HSE06 gives neutral Ti on the Nb site (TiNb) in HfNbTi3C5 (R3m, #160) (40-atom simulation cell) a DOS within ~0.4 eV of EF of 0.144 states/eV per atom.

WC gives the (110) facet of TiMoN (I41md, #109) (slab thickness = 5.9 Å) a DOS within ~0.2 eV of EF of 0.973 states/eV per atom.

HSE06 predicts that a Ge-on-As substitution (GeAs) (site 3 of 4) in In3Al3N2As4 (P3m1, #156) (1/12 substitution) (remark: doubtful: it includes the strain energy of another functional's geometry) has a ΔE_sub of 2.24 eV.

r²SCAN predicts that Y4Zr4BiSb3 (Amm2, #38) has a mean Bi–neighbor distance (9 nearest neighbors) of 3.133 Å.

PBEsol gives YMnRuC2 (I-4m2) a cell length a of 3.619 Å and a cell length c of 9.487 Å.

PBEsol+D3(BJ) gives neutral Sn on the Ca site (SnCa) (8-fold site) in Ca2SnS4 (Ama2, #40) (28-atom cell, chemical potentials of the pure elements) (remark: doubtful: it includes the strain energy of another functional's geometry) a defect formation enthalpy ΔHf of 3.61 eV.

WC predicts that PdCuIn4 (I422, #97) has a DOS within ~0.4 eV of EF of 0.399 states/eV per atom.

r2SCAN+SOC gives a Sn-on-As substitution (SnAs) in Ti2As (Pnma, #62) (1/8 substitution) a DOS within ~0.4 eV of EF of 0.824 states/eV per atom.

PET-OMAD-S (machine-learned potential) gives a neutral Se vacancy (VSe) (site 3 of 5) in a sheet of Pt4S3Se5 (36-atom cell, chemical potentials of the pure elements) a defect formation enthalpy ΔHf of 1.89 eV.

N12-SX gives CdGeO3 (C2/c, #15) a theoretical smallest valence-to-conduction band gap at the same k-point of 3.571 eV.

HSE06 predicts that the (11-20) facet of Au2SnSb (R3m, #160) (slab thickness = 8.3 Å) has a work function of 4.31 eV.

PBEsol gives the (100) facet of Li2PtF6 (P42/mnm, #136) (slab thickness = 9.3 Å) an E_surf of 1.18 J m-2.

PBEsol gives the (100) facet of ScNiP (Pnma, #62) (slab thickness = 9.4 Å) a theoretical energy gap of 0.00 eV.

PBEsol predicts that neutral Mo on the vanadium site (Mo_V) (8-fold site) in V6Mo5Ir (Immm, #71) (24-atom cell, chemical potentials of the pure elements) has a defect formation enthalpy ΔHf of 0.38 eV.

r2SCAN+D3(BJ) predicts that a Mg-on-Zn substitution (MgZn) in Sr2ZnIn2 (C2/m, #12) (1/6 substitution) has a DOS within ~0.4 eV of EF of 0.629 states/eV per atom.

rev-vdW-DF2 gives neutral Rh on the Cu site (RhCu) in RhCu (I41/amd, #141) (in the copper-rich limit, using a cell of 32 atoms) (remark: doubtful: it includes the strain energy of another functional's geometry) a defect formation enthalpy ΔHf of -0.19 eV.

PBEsol predicts that AuGa (Pnma, #62) has a cell volume per atom of 17.3 Å³ per atom. Experimentally, it has a volume of 17.14 Å³/atom (diffraction).

B3PW91 gives a Tl-on-In substitution (TlIn) in Sr3In2P4 (Pnnm, #58) (x_Tl = 12.5%) a theoretical widest DOS gap near the Fermi level EF of 1.573 eV and a theoretical energy gap between occupied and unoccupied states of 1.573 eV.

r2SCAN-L predicts that Sn substituting for Al in Sc3RhAl3Si2 (P-62m) (1 in 9) has a DOS within ~0.4 eV of EF of 0.386 states/eV per atom.

PBEsol predicts that a Si-on-Al substitution (SiAl) (site 1 of 2) in In4Al2P3As3 (P3m1, #156) (1/8 substitution) (remark: doubtful: the moment doesn't fit the electron count, so bands are partly filled on this k-mesh) has a net μ_spin per cell of 0.556 Bohr magnetons and a max. atomic spin moment ms of 0.098 Bohr magnetons.

BLYP predicts that the (11-20) facet of Ga4NP2Sb (P3m1, #156) (slab thickness = 3.8 Å) has a valence band maximum below the vacuum level of 5.05 eV.

vdW-DF3-opt1 gives a Cd-on-Zn substitution (CdZn) in BaZnPb (P63/mmc, #194) (1/8 substitution) a ΔE_sub of -0.09 eV.

r²SCAN predicts that Rh4NiPt3Ge4 (P-43m, #215) has a formation enthalpy of -0.45 eV/atom.

EV93 predicts that Cr3FeCo4 (Fmm2, #42) has a DOS within ~0.4 eV of EF of 1.065 states/eV per atom.